compound, symmetry, case, experiment, theory, remark, highest-frequency Γ mode without LO–TO splitting [1/cm]
Mg2Hg2ZnTe5, R3m, -, -, r2SCAN meta-GGA, without LO-TO splitting, 273
tetragonal lanthanum rhodium silicide LaRhSi, No. 129, -, -, HSE06 hybrid DFT, doubtful: it relaxed to a cell whose proportions differ from the given one's by over 8%; without LO-TO splitting, 352
1T-NbSe2, P-3m1, at 2 GPa, -, rVV10, without LO-TO splitting, 295
rhombohedral BaSbO3, No. 148, under biaxial strain of -0.75% in the (11-20) plane, "unstrained BaSbO3 (breathing-distorted cubic perovskite, Fm-3m): highest zone-centre phonon 672 cm⁻¹ (powder, Raman scattering)", HISS+SOC, without LO-TO splitting, 701
trigonal TiSi5C6, No. 156, -, -, DFT (PBEsol), without LO-TO splitting, 900
tetragonal Ga2Al4P3Bi3, No. 115, -, -, r2SCAN meta-GGA, without LO-TO splitting, 404
tetragonal barium yttrium fluoride BaYF5, No. 123, "biaxially strained by -2.25% in the (001) plane, cell otherwise fixed", -, r2SCAN+D3(BJ), without LO-TO splitting, 455
Cu2ScAlS3Se, P1, -, -, DFT (PBEsol), without LO-TO splitting, 434
rhombohedral CaCsN3O6, No. 146, -, -, DFT (PBEsol), without LO-TO splitting, 1356
Zr2Co2Ag, Immm, +1.5% biaxial strain in the (001) plane, -, PET-OMat-S (machine-learned potential), without LO-TO splitting, 253
hexagonal magnesium hafnium carbide MgHf2C, No. 194, -, -, DFT (PBEsol), without LO-TO splitting, 609
trigonal Li2TeF6, No. 162, -, -, AM05, without LO-TO splitting, 510
W3S8O, Cmmm, at 4 GPa, -, DFT (PBEsol), without LO-TO splitting, 572
rhombohedral gallium aluminum arsenide GaAl3As4, No. 160, -, -, r2SCAN meta-GGA, without LO-TO splitting, 386
monoclinic strontium magnesium tin nitride SrMg3SnN4, No. 8, under biaxial strain of +0.75% in the (001) plane, -, r2SCAN meta-GGA, without LO-TO splitting, 713
trigonal Sc-Au-Ag-Ga compound ScAu2AgGa2, No. 164, -, -, MACE-MPA-0 (machine-learned potential), without LO-TO splitting, 187
orthorhombic W-Re compound W2Re, No. 65, -, -, PET-OMat-S (machine-learned potential), without LO-TO splitting, 193
trigonal ZnCdSeTe, No. 156, under biaxial strain of -3% in the (0001) plane, -, HSE06 hybrid DFT, without LO-TO splitting, 227
cubic Ca-Mg compound CaMg, No. 221, in the unit cell of CaZn, -, r2SCAN meta-GGA, without LO-TO splitting, 281
tetragonal Mo-Ir-Rh compound Mo2IrRh, No. 123, under biaxial strain of +2.4% in the (001) plane, -, r2SCAN meta-GGA, "doubtful: differences from other cells or methods may come from unequal k-meshes, smearings or other settings; without LO-TO splitting", 182
ZrSnS2Te2, P3m1, -1.5% uniaxial strain along [11-20], -, r2SCAN+D3(BJ), without LO-TO splitting, 306
cubic Zr-Ru-Fe-Sn compound ZrRuFeSn, No. 216, +1.6% strain applied along the [110] axis, -, MACE-MPA-0 (machine-learned potential), without LO-TO splitting, 200
orthorhombic In5Sb3Te3, No. 25, -, -, GAM, without LO-TO splitting, 164
CaAlSi, Cmcm, -, -, DFT (PBEsol), without LO-TO splitting, 330
ZnZr3, P-6m2, -, -, HISS+SOC, without LO-TO splitting, 190
monoclinic Zr-Cu-Pd-Al compound Zr2CuPdAl2, No. 12, -, -, SevenNet-0 (machine-learned potential), without LO-TO splitting, 363
trigonal Sr-La-Ag-Ga compound SrLaAg2Ga2, No. 164, +2.4% strain applied along the [11-20] axis, -, PET-OMAD-S (machine-learned potential), without LO-TO splitting, 163
trigonal indium phosphide In3P2, No. 164, -, -, SOGGA11, without LO-TO splitting, 220
Hf2V3Pt, R-3m, -, -, PET-OMAD-S (machine-learned potential), without LO-TO splitting, 317
cubic RhAsSe, No. 198, -, -, DFT (PBEsol), without LO-TO splitting, 277
tetragonal CO2, No. 136, pressurized to 4 GPa, "CO2 (alpha-CO2 (cubic), Pa-3): highest zone-centre phonon 2344 cm⁻¹ (film, 65 K, infrared transmission spectroscopy)", HSE06+D3, without LO-TO splitting, 2442
Na2ZnCl4, Cmmm, -, -, r2SCAN+D3(BJ), without LO-TO splitting, 248